First-principles data

formula	symmetry	system	theory	remark	result	expt.
NaBeAs	No. 194	biaxial ε_∥ = -1%, (10-10) plane	r2SCAN	-	calculated band gap 1.58 eV	-
BaZrPbO5	No. 15	-	N12-SX	-	calculated band gap 2.72 eV	-
HfPt2S6	C2/m	-	r2SCAN+D3(BJ)	-	ΔH_f -0.91 eV atom⁻¹	-
beta-GaSe	-	[11-20] axis strained uniaxially by -2%	LDA	-	calculated minimum direct band gap 0.997 eV	unstrained GaSe (P63/mmc): smallest direct gap = 1.97 eV (powder, diffuse reflectance)
Na2MgSiS4	No. 121	constrained to the Na2MgGeS4 lattice	PBEsol	-	directionally averaged hole effective mass (harmonic mean) 0.982 m_e; Hill-averaged shear modulus G_H 14.17 GPa; Hill-averaged Young's modulus 37.04 GPa; c11 47.02 GPa; c12 22.89 GPa	-
Ba2Ni4Zn3Ga	No. 115	-	SevenNet-0 (machine-learned potential)	without LO-TO splitting	highest Γ-point phonon frequency 183 cm^-1	-
MgZn4Se2Te3	No. 160	[11-20] axis strained uniaxially by +1%	MACE-MPA-0 (machine-learned potential)	-	elastic strain energy 0.454 meV atom⁻¹; uniaxial stress (tension positive) 0.513 GPa	-
CoSn4	No. 68	constrained to the AuSn4 lattice	v2-sregTM	-	electronic DOS in a window of about ±0.2 eV centered on the Fermi energy 0.554 states/eV per atom	-